First-principles data

Calculations on AlB2-type YSi2 (uniaxial [1-100] strain of +3.6%, laterally clamped) with AM05 yield a density of electronic states g(E) within roughly 0.2 eV on either side of the Fermi level of 0.572 states/eV per atom and a mean carrier speed at the Fermi energy of 6.848 10⁵ m/s. Calculations on RbLaSnBr6 (space group P312, trigonal) with MACE-MPA-0 (machine-learned potential) yield a compression modulus of 8 GPa. With GGA-PBEsol, we obtain for Rh2ZnIn (space group P4/mmm, tetragonal) a frequency of the lowest Γ-point optical mode (negative values denote imaginary frequencies) of 134.2 cm^-1. With MS2, we obtain for NiSn (space group P6_3/mmc, hexagonal) a density of electronic states g(E) within roughly 0.2 eV on either side of the Fermi level of 0.484 states/eV per atom and a mean carrier speed at the Fermi energy of 7.526 10⁵ m/s. Calculations on InGeSb (space group Cm, monoclinic) with GGA-PBEsol yield a crystal density of 7.216 g/cm³, a nearest-neighbor distance averaged over all atoms of 2.986 Å, a lattice constant a of 5.073 Å, a unit cell dimension b of 5.055 Å, a c of 6.054 Å and a conventional-cell β of 113.6 deg. Calculations on Ba2SrMgS4 (space group P2/m, monoclinic) with MACE-MPA-0 (machine-learned potential) yield a frequency of the lowest Γ-point optical mode (negative values denote imaginary frequencies) of -59.61 cm^-1. Experimentally, unstrained WC (P-6m2) has a volume of 10.32 Å³/atom (diffraction). With r²SCAN, we obtain for alpha-WC (+3% equibiaxial strain in (11-20)) a mean atomic volume of 10.9 Å3/atom. As measured, Sc2S3 (Fddd) has a band gap of 2.8 eV. With vdW-DF2, we obtain for Sc2S3 (space group Fddd) a calculated minimum direct band gap of 1.131 eV. Calculations on Cu2GaAlSeS3 (space group P1, triclinic) with PET-OMAD-S+D3(BJ) (machine-learned potential) yield a formation energy per atom of -0.69 eV per atom. Calculations on Sn2MoS3Te3 (space group P3m1, trigonal) with r2SCAN-L yield a density of electronic states g(E) within roughly 0.2 eV on either side of the Fermi level of 0.491 states/eV per atom. With rev-vdW-DF2, we obtain for TaPt2S3TeSe2 (space group Cm) (remark: doubtful: it includes the strain energy of another functional's geometry) a mixing enthalpy with respect to Cm TaPt2S3Se3 and Cm TaPt2S3Te3 of -25.63 meV atom⁻¹. Calculations on Ca2Al2Se5 (space group P-3m1, trigonal) (+0.5% equibiaxial strain in (0001)) with HSE06+D3 yield a mean atomic volume of 26.2 Å3/atom. With PBEsol+D3, we obtain for BaMg2O3 (space group Immm, orthorhombic) (P = 4 GPa) a calculated minimum direct band gap of 3.401 eV. Calculations on TiGa2Al3 (space group P-4m2) with r²SCAN (remark: without LO-TO splitting) yield a top zone-centre optical mode of 336 cm^-1. Calculations on Li2MgGa (space group Fm-3m) with vdW-DF-cx yield a density of electronic states g(E) within roughly 0.2 eV on either side of the Fermi level of 0.310 states/eV per atom, a mean carrier speed at the Fermi energy of 9.515 10⁵ m/s, a Voigt–Reuss–Hill shear modulus of 20.58 GPa, a Young's modulus E in the Hill approximation of 50.38 GPa, an elastic modulus C11 of 38.56 GPa and an elastic modulus C12 of 26.39 GPa. With PET-OMAD-S (machine-learned potential), we obtain for TiAl5 (space group Amm2) a mean atomic volume of 16.0 Å3/atom. Calculations on VCo (space group Pm-3m, cubic) with BLYP yield a mean atomic volume of 12.6 Å3/atom. With HSE, we obtain for ordered CdS0.75Te0.25 (space group Pm, monoclinic) a calculated bandgap energy of 1.25 eV. Calculations on BaMg2As2O8 (space group R-3, rhombohedral) with DFT-LDA (remark: doubtful: it includes the strain energy of another functional's geometry) yield a formation energy per atom of -2.48 eV per atom. In experiments on AgIn2 (C16, I4/mcm) at ambient pressure, the band gap is 0 eV (a metal, no gap). Calculations on CuAl2-type AgIn2 (P = 1 GPa) with HSE yield a calculated bandgap energy of 0.00 eV. Calculations on Ca2ZnO2ClBr (space group I4mm) with r²SCAN yield a formation energy per atom of -2.44 eV per atom. Calculations on GaTlF6 (space group R-3, rhombohedral) with HSE yield a formation energy per atom of -2.32 eV per atom. With r²SCAN, we obtain for Ta2VFeCo2 (space group C2/m, monoclinic) a mean atomic volume of 12.9 Å3/atom. Calculations on RhVO4 (space group I4_1md, tetragonal) (in the RhTaO4 lattice) with r2SCAN+rVV10 yield a calculated bandgap energy of 0.36 eV.